(112̄0)-oriented N₂SrZn₂ surface (P3̄m1), 7.1-Å-thick slab
functional: DFT-r2SCAN
surface energy σ: 1.19 J/m2

Bi₂Li₉Sb (Immm)
functional: DFT-r2SCAN
directional harmonic mean hole mass ⟨1/m_h*⟩⁻¹: 0.256 m_e
frequency of the highest optical mode at Γ in the computed cell: 392.2 1/cm
alloy formation enthalpy from the Fm3̄m parent compounds Li₃Bi and Li₃Sb: 1.202 meV per atom

Mg₄Se₃Te (Cm)
functional: DFT-PBEsol
lattice parameter along the a axis: 15.73 Å
length of lattice vector b: 4.308 Å
cell length c: 7.443 Å
mass density: 3.445 g/cm³
mean nearest-neighbour distance: 2.597 Å
lattice angle β of the conventional cell: 118.1 °

(100)-oriented MoSi₄W surface (C2/m), 15.6-Å-thick slab
functional: RPBE
remark: doubtful: it includes the strain energy of another functional's geometry
surface energy σ: 2.40 J/m2

(100)-oriented zirconium titanate surface (I4̄m2), 5.8-Å-thick slab
functional: DFT-HSE06
theoretical E_g: 4.22 eV
observed: bulk ZrTiO4 (alloy, Pbcn): band gap = 3.65 eV (diffuse reflectance at room temperature)

Co2Ge (Pnma), (010) surface, 5.7 Å film
functional: DFT-PBEsol
mean nearest-neighbour distance: 2.379 Å
height difference between the highest and lowest nuclei in the film: 4.229 Å
shortest interatomic distance: 2.364 Å

InGaAlN3 (Cm), (010) surface, 9.7 Å film
functional: HSE06@PBE
theoretical E_g^dir: 2.476 eV

OPb₄S₃, nanosheet
functional: DFT-PBE
remark: doubtful: the cell and its end members may not have kept one structure
mixing energy relative to isostructural PbO and PbS sheets: 96.56 meV per atom

HfNbS₄ (P3̄m1)
functional: r2SCAN+D3(BJ)
lattice parameter along the a axis: 3.501 Å
cell length c: 11.71 Å

Pb₅Se₄Te (R3̄m)
functional: DFT-r2SCAN
theoretical E_g: 0.64 eV

HfS₃SeZr, nanosheet
functional: DFT-r2SCAN
ionisation energy: 6.22 eV

CuO₂Zn (R3m)
functional: DFT-r2SCAN
lattice parameter along the a axis: 3.195 Å
cell length c: 15.70 Å

(112̄0)-oriented AlAs₃GaIn surface (P3m1), 6.2-Å-thick slab
functional: HSE06@PBE
theoretical E_g: 1.02 eV

Nb2WMo2 (C2/m), (100) surface, 13.0 Å film
functional: revPBE
workfunction: 3.05 eV

MnNiTe2 (R-3m)
functional: AM05
remark: doubtful: it includes the strain energy of another functional's geometry
formation energy per atom: 0.17 eV/atom

Mg₃S₃SeZn (Amm2)
functional: DFT-PBEsol
remark: doubtful: the cell and its end members may not have kept one structure
alloy formation enthalpy from the Cmmm parent compounds Mg₃ZnS₄ and Mg₃ZnSe₄: 15.59 meV per atom